Cs3MnF6 [I4/mmm]
functional: r2SCAN+U
average volume per atom: 21.2 Å3/atom

Zr₄CrSi₃ [I4/mcm, no. 140]
functional: r²SCAN
average volume per atom: 17.7 Å3/atom

Gd₂Ge₂WSiO₁₂ [C2, no. 5]
functional: r2SCAN+U
average volume per atom: 11.7 Å3/atom

HfTaMo2 [Fm-3m]
functional: PBE
average volume per atom: 17.5 Å3/atom

Li₂Pd [Fm-3m, no. 225]
functional: r²SCAN
average volume per atom: 17.6 Å3/atom
experiment: Li2Pd (P6/mmm): volume 14.09 Å³/atom (diffraction)

BeMnWBr₇ [C222₁, no. 20]
functional: r2SCAN+U+rVV10
average volume per atom: 29.6 Å3/atom

KNi₂(PO₄)₂ [R-3, no. 148]
functional: r²SCAN
average volume per atom: 12.6 Å3/atom

Cr₃BC [Cmcm, no. 63], non-spin-polarized
functional: r²SCAN
average volume per atom: 9.1 Å3/atom

Hf₂Ti₂SbAs [I4mm, no. 107]
functional: r²SCAN
average volume per atom: 18.7 Å3/atom

Ti₂GeO₆ [C2, no. 5]
functional: HSE06
average volume per atom: 21.9 Å3/atom

Mn₂IrPd [P4/mmm, no. 123]
functional: PBE
average volume per atom: 14.0 Å3/atom

CoRu₂O₄ [Fd-3m, no. 227]
functional: r2SCAN+U
average volume per atom: 11.0 Å3/atom

Ba₆Mn₂PdTe₃O₁₈ [P-3m1, no. 164]
functional: r2SCAN+U
average volume per atom: 14.5 Å3/atom

CaZn₂P₂ [P-3m1, no. 164]
functional: r²SCAN
average volume per atom: 19.0 Å3/atom
experiment: volume 19.31 Å³/atom (diffraction)

Sc2(SeO3)3 [P63/m]
functional: r2SCAN+rVV10
average volume per atom: 15.2 Å3/atom
experiment: volume 15.68 Å³/atom (diffraction)

RbCaHfF₇ [Cmcm, no. 63]
functional: r²SCAN
average volume per atom: 16.2 Å3/atom

Sc2Pt2Pb [P4/mbm]
functional: r²SCAN
average volume per atom: 19.5 Å3/atom

Cu₂BI₅ [C2, no. 5]
functional: r2SCAN+rVV10
average volume per atom: 30.2 Å3/atom

MgWO₄ (magnesium tungstate) [Imm2, no. 44]
functional: PBE
average volume per atom: 30.6 Å3/atom
experiment: MgWO4 (P2/c): volume 10.98 Å³/atom (diffraction)

AgMgAlF6 [Pmma]
functional: r²SCAN
average volume per atom: 11.9 Å3/atom

BaPt₄Si [Cmcm, no. 63]
functional: r²SCAN
average volume per atom: 19.8 Å3/atom

KC₄N₃ (potassium tricyanomethanide) [P-6m2, no. 187]
functional: r²SCAN
average volume per atom: 12.0 Å3/atom

Rb₂CuFeCl₆ [I4/mmm, no. 139]
functional: r2SCAN+U+rVV10
average volume per atom: 23.7 Å3/atom

CoFeVO₅ [C2/c, no. 15]
functional: r²SCAN
average volume per atom: 11.9 Å3/atom